Calculated properties

Q: What does DFT (PBEsol) give for TaTi2 (Cmmm)?
A: The volume is 16.8 Å³/atom.

Q: What does r²SCAN+rVV10+SOC give for Ga2InAsSb2 (Imm2)?
A: The volume is 28.4 Å³/atom.

Task: estimate the DFT (PBEsol) result for ilmenite LiNbO3 (biaxial ε∥ = +2%, (11-20) plane).
Answer: volume 11.4 Å³/atom
As measured, unstrained LiNbO3 (R-3) has a volume of 11.26 Å³/atom (diffraction).

Task: estimate the PET-OMAD-S (machine-learned potential) result for CaLa2CSn (P4/mmm).
Answer: volume 26.4 Å³/atom

Q: What does DFT (r2SCAN) give for MgZnGeSiP4 (I-4)?
A: The volume is 20.4 Å³/atom.

Q: What does PET-OMat-S (machine-learned potential) give for VFeSb (P6_3/mmc)?
A: The volume is 14.8 Å³/atom.

Q: What does DFT (r2SCAN) give for Sc2PdCu (P4/mmm)?
A: The volume is 17.4 Å³/atom.

Task: estimate the r²SCAN+D3(BJ) result for A15 V3Sn (Pm-3n).
Answer: volume 14.7 Å³/atom
In experiments on it, the volume is 15.39 Å³/atom (diffraction).

Q: What does hybrid DFT (HSE06) give for BaAsO3 (Fm-3m)?
A: The volume is 12.9 Å³/atom.

Q: What does SOGGA11-X give for beta-TeO3 (biaxial ε∥ = -3%, (0001) plane)?
A: The volume is 10.9 Å³/atom.
When unstrained TeO3 (R-3c) is measured, the volume is 11.35 Å³/atom (diffraction).

Task: estimate the rev-vdW-DF2 result for IrRh2Si2 (C2/m).
Answer: volume 14.2 Å³/atom

Q: What does PET-OMat-S (machine-learned potential) give for Ta2NbMo3 (P4/mmm)?
A: The volume is 16.9 Å³/atom.